At the DFT-PBEsol level, the neutral cesium self-interstitial in β-pyrochlore CsOs2O6 (36-atom cell) (remark: doubtful: the average over energy may be far from the value at the Fermi level itself, and can even change the other way) shows a density of states N(E) averaged over approximately EF ± 0.4 eV of 0.541 states/eV per atom.

At the DFT-PBE level, SrPbTi2O6 (space group Pmm2) shows a length of lattice vector a of 3.821 Å, a lattice parameter b of 7.679 Å and a lattice parameter c of 4.721 Å.

At the revPBE level, MnCoFe3Ni3 (space group P-4m2) shows a density of states N(E) averaged over approximately EF ± 0.4 eV of 1.112 states/eV per atom, an electron spin polarization in an energy window around EF of -32.26 % and a largest single-site spin moment (m_max) of 2.833 μ_B.

According to DFT-r2SCAN, NiAgAl2(11-20) surface (space group R3m) (7.1 Å film) (remark: doubtful: it includes the strain energy of another functional's geometry) has a surface energy γ of 1.25 J/m2.

At the DFT-r2SCAN level, the neutral oxygen interstitial in ordered In0.5Ga0.25Al0.25N (space group I-4) (32-atom cell, from the pure elements) shows a formation energy E_f of 0.93 eV.

According to DFT-PBEsol, Ge5C3(010) surface (space group Cm) (8.4 Å film) has an avg. NN distance rNN of 1.872 Å, a slab thickness between the outermost nuclei of 8.608 Å and a shortest interatomic distance d_min of 1.323 Å.

According to DFT-PBEsol, ordered Si0.5Ge0.5(0001) surface (space group R-3m) (19.2 Å film, hydrogen-capped) has a calculated band-gap energy of 0.70 eV. Measurements on Si0.5Ge0.5 (alloy, amorphous) find an optical gap of 1.43 eV (film, hydrogenated a-Si,Ge:H, about 50 at.% Ge, magnetron sputtered, Tauc plot).

At the PET-OMAD-S (machine-learned potential) level, TiCuAl4 (space group P4/nmm) shows a frequency of the lowest Γ-point optical mode (negative values denote imaginary frequencies) of 89.79 1/cm.

At the PW91 level, A15 triniobium aluminide (space group Pm-3n) shows a heat of formation of -0.18 eV atom⁻¹. As measured, it has a formation enthalpy of -77 kJ/mol (powder, 298 K, Knudsen effusion vapour pressure).

At the DFT-PBE level, fluorite-type nickel disilicide(111) surface (12.6 Å film) shows a work function of 4.59 eV. When NiSi2 (Fm-3m) is measured, the work function is 5.03 eV.

At the DFT-PBE level, ε-iron monosilicide(001) surface (space group P2_13) (6.7 Å film) (remark: doubtful) shows an avg. NN distance rNN of 2.303 Å, a slab thickness between the outermost nuclei of 5.180 Å and a shortest interatomic distance d_min of 2.289 Å.

According to DFT-PBEsol, Ge5Sn (space group I-4m2) (remark: doubtful) has a density of states N(E) averaged over approximately EF ± 0.2 eV of 0.045 states/eV per atom.

According to HSE06@PBE, ordered Mg0.8Zn0.2S (space group C2/m) has a calculated maximum gap around the Fermi energy of 2.902 eV and a calculated HOMO-LUMO energy gap ΔEHL of 2.902 eV.

At the DFT-r2SCAN level, a potassium-for-lanthanum substitution (site 1 of 2) in LaY (space group P3m1) (12.5% K) shows a length of lattice vector a of 3.713 Å, a lattice parameter c of 12.03 Å, a mean dopant–neighbour distance over the 12 closest atoms of 3.770 Å and a relative variation of the volume per atom of 2.083 %.

According to DFT-PBE, NbAsP(100) surface (space group C2/m) (12.1 Å film) has an avg. NN distance rNN of 2.573 Å, a slab thickness between the outermost nuclei of 10.09 Å and a shortest interatomic distance d_min of 2.450 Å.

At the DFT-PBE level, a neutral palladium-site vacancy in L12 PdAu3 (space group Pm-3m) (32-atom cell) shows an average outward displacement of the defect's nearest neighbors of -0.032 Å and a largest atomic shift in the host crystal of 0.032 Å.

According to rev-vdW-DF2, ordered W0.5Mo0.5N(100) surface (space group Imm2) (5.7 Å film) has a work function of 4.67 eV.

At the DFT-PBE level, ordered AlP0.5As0.5(11-20) surface (space group R3m) (9.9 Å film) shows a surface energy γ of 0.78 J/m2.

At the r2SCAN+rVV10 level, CrTaC2 (space group P-6) shows a heat of formation of 0.16 eV atom⁻¹.

According to r2SCAN+SOC, a neutral molybdenum-on-tungsten antisite defect in W2Mo (space group P-3m1) (27-atom cell, Mo-rich) (remark: doubtful: it includes the strain energy of another functional's geometry) has a formation energy E_f of 0.01 eV.

At the DFT-PBEsol level, an arsenic-for-phosphorus substitution in ordered Al0.25Ga0.75P (space group P-42m) (under +2.4% of biaxial strain in the (001) plane, 1 in 16) shows a substitution energy of 0.19 eV.

According to HSE06@PBE, the (001) surface of Ta3N5 (space group Cmcm) (10.2 Å film) has an electron affinity of 2.99 eV.

According to DFT-PBE, TaMoN(100) surface (space group P4/nmm) (7.7 Å film) has a surface energy γ of 3.12 J/m2.

According to PBEsol+D3(BJ), a neutral nitrogen-site vacancy (site 4 of 4) in ordered MgGe0.5Si0.5N2 (space group Pc) (32-atom cell, from the pure elements) (remark: doubtful: it includes the strain energy of another functional's geometry) has a formation energy E_f of 4.42 eV.

At the DFT-PBEsol level, the (001) surface of PdNiSi2 (space group P21/m) (17.5 Å film) shows a density of states N(E) averaged over approximately EF ± 0.2 eV of 0.368 states/eV per atom.

According to DFT-r2SCAN, the (010) surface of magnesium metavanadate (MgV2O6) (space group C2/m) (5.2 Å film) has a VBM depth below vacuum of 8.02 eV.

According to PBE+D3(BJ), a sheet of Mo4ReS10 (space group Cm) (1 layer) has a density of states N(E) averaged over approximately EF ± 0.2 eV of 0.366 states/eV per atom.

According to DFT-PBE, a zinc-for-indium substitution (site 1 of 3) in Au2In3Sb (space group R3m) (1 in 12) (remark: doubtful: it includes the strain energy of another functional's geometry) has a substitution energy of 0.16 eV.

At the DFT-PBE level, the (010) surface of TiTaAl4 (space group Amm2) (7.9 Å film) shows an avg. NN distance rNN of 2.754 Å, a slab thickness between the outermost nuclei of 6.238 Å and a shortest interatomic distance d_min of 2.693 Å.

At the SCAN level, a neutral S vacancy (site 1 of 2) in Pb5S3Se2 (space group C2/m) (30-atom cell, from the pure elements) (remark: doubtful: it includes the strain energy of another functional's geometry) shows a formation energy E_f of 2.37 eV.

According to PBE0@PBE, the (11-20) surface of GaAlB2N4 (space group P3m1) (5.7 Å film) has a VBM depth below vacuum of 6.31 eV.

According to DFT-r2SCAN, In2AlAs2Sb(100) surface (space group Imm2) (6.5 Å film) has a VBM depth below vacuum of 5.09 eV.